As measured, SrB6 (Pm-3m) has a band gap of 1.15 eV (cubic hexaboride, single crystal, ARPES).
Q: What does PBE0 give for strontium hexaboride in Pm-3m, #221?
A: The calculated band gap is 1.08 eV.

Q: What does hybrid DFT (HSE06) give for Cd5ZnSTe5 in Pmm2, #25?
A: The calculated band gap is 1.49 eV.

Q: What does hybrid DFT (HSE06) give for Cr2TaWN4 in P3m1, #156?
A: The calculated band gap is 0.00 eV.

Task: estimate the DFT-PBEsol result for BiAlO3 in R3m.
Answer: calculated band gap 2.46 eV

As measured, unstrained SiC (8H, P63mc) has a band gap of 2.86 eV (indirect, exciton gap).
Q: What does GFN1-xTB (tight binding) give for 8H-silicon carbide ([11-20]–[1-100] shear strain: +5.4%)?
A: The calculated band gap is 1.89 eV.

Q: What does hybrid DFT (HSE06) give for Au3Ag in I4/mmm, #139?
A: The calculated band gap is 0.00 eV.

Q: What does HSE06+D3 give for C7Cl5N in Pc, #7?
A: The calculated band gap is 4.04 eV.

Task: estimate the hybrid DFT (HSE06) result for Ag2HgSiSe4 in I-42m, #121.
Answer: calculated band gap 0.90 eV

Task: estimate the DFT-PBEsol result for yttrium arsenate in I41/amd, #141.
Answer: calculated band gap 0.00 eV

Task: estimate the DFT-PBEsol result for CdHg3S2TeSe in Imm2, #44 (ordered Imm2 structure with 100% unlike-atom pairs).
Answer: calculated band gap 0.00 eV

Q: What does DD-RSH-CAM give for C5H5FIN in P21/m (at 1.5 GPa)?
A: The calculated band gap is 4.35 eV.

Q: What does r²SCAN+rVV10 give for C7H9NO2Se in P1, #1 (fixed C7H9NO2S cell)?
A: The calculated band gap is 4.31 eV.